formula & symmetry & case & measured & functional & remark & volume [Å³/atom] \\
\hline
C15 TiCo$_{2}$ & - & - & volume 12.55 Å³/atom (diffraction) & MEAM (force field) & - & 12 \\
orthorhombic Cd$_{3}$BeSeTe$_{3}$ & Pmm2, #25 & - & - & DFT-r2SCAN & - & 30 \\
monoclinic CdMg$_{3}$S$_{2}$Te$_{2}$ & Pm, #6 & - & - & AM05+U & - & 28 \\
orthorhombic CdZnHg$_{2}$STe$_{3}$ & Amm2, #38 & (001) in-plane biaxial strain of -2.4% & - & vdW-DF2 & - & 35 \\
monoclinic Fe$_{9}$Ge & C2/m, #12 & pressurized to 20 GPa & - & DFT-r2SCAN & - & 11 \\
orthorhombic Ag$_{2}$GeSiTe$_{4}$ & Fmm2, #42 & - & - & DFT-r2SCAN & - & 31 \\
hexagonal Ni$_{6}$Ge$_{2}$Si & P$\bar{6}$2m, #189 & - & - & optPBE-vdW & doubtful: it relaxed to a cell whose proportions differ from the given one's by over 8% & 12 \\
rhombohedral zinc hexafluorozirconate (ZnZrF$_{6}$) & R$\bar{3}$, #148 & +0.8% strain applied along the [0001] axis & - & PET-OMAD-S (machine-learned potential) & - & 16 \\
trigonal NaInSnF$_{6}$ & P312, #149 & (0001) in-plane biaxial strain of -0.5% & - & DFT-PBEsol & - & 18 \\
Cd2HgZnTe4 & Pmm2 & - & - & DFT-PBEsol & - & 33 \\
Ag2ZnSnS4 & I-42m & - & - & optB86b-vdW & - & 23 \\
orthorhombic K$_{4}$Be$_{4}$AsP$_{3}$ & Imm2, #44 & - & - & SOGGA11 & - & 23 \\
tetragonal Cs$_{2}$SeI$_{4}$ & I4/mmm, #139 & (001) in-plane biaxial strain of +1.5% & - & PET-OMAD-S+D3(BJ) (machine-learned potential) & - & 45 \\
Cd4ZnSeTe4 & I-4m2 & -1.5% biaxial strain in the (001) plane & - & DFT (LDA) & - & 31 \\
rhombohedral BeZn$_{3}$Se$_{4}$ & R3m, #160 & - & - & r2SCAN+rVV10 & - & 21 \\
SrAgSi3 & I4mm & - & - & DFT-HSE06 & - & 20 \\